DFT results

1. K₃BrCl₂ (space group #164): r2SCAN rigidity modulus 10 GPa, Young's modulus of elasticity 25 GPa
2. LiSnF5 (space group C2/c): r2SCAN rigidity modulus 11 GPa, Young's modulus of elasticity 28 GPa
3. SrRhZn3 (space group P4/nmm): r2SCAN rigidity modulus 22 GPa, Young's modulus of elasticity 59 GPa
4. Pt₈Mn (space group #139): r2SCAN rigidity modulus 84 GPa, Young's modulus of elasticity 226 GPa
5. ScLi₄F₇ (space group #2): r2SCAN rigidity modulus 19 GPa, Young's modulus of elasticity 49 GPa
6. Ga₂MgSiN₄ (space group #31): r2SCAN rigidity modulus 113 GPa, Young's modulus of elasticity 283 GPa
7. Y2MgSe4 (space group Fd-3m): r2SCAN rigidity modulus 21 GPa, Young's modulus of elasticity 57 GPa
8. Bi₂Ra₃O₆ (space group #139): r2SCAN rigidity modulus 31 GPa, Young's modulus of elasticity 82 GPa
9. NbTe₄ (niobium tetratelluride) (space group #124): r2SCAN+rVV10 rigidity modulus 25 GPa, Young's modulus of elasticity 63 GPa
10. CsCl-type PdCa: r2SCAN rigidity modulus 23 GPa, Young's modulus of elasticity 61 GPa
11. AlCo₃Mn₂ (space group #164): r2SCAN rigidity modulus 117 GPa, Young's modulus of elasticity 294 GPa
12. FeNa₂KO₃ (space group #62): r2SCAN+U rigidity modulus 32 GPa, Young's modulus of elasticity 81 GPa
13. AlTi₃C₄ (space group #221): r2SCAN rigidity modulus 155 GPa, Young's modulus of elasticity 384 GPa
14. AlNi₅Fe₂ (space group #123): r2SCAN rigidity modulus 90 GPa, Young's modulus of elasticity 234 GPa
15. C15 Co₂Nb: r2SCAN rigidity modulus 88 GPa, Young's modulus of elasticity 231 GPa [experiment: Young's modulus = 290 GPa (nanoindentation)]
16. Li3FeSi2O7 (space group P63): r2SCAN rigidity modulus 50 GPa, Young's modulus of elasticity 127 GPa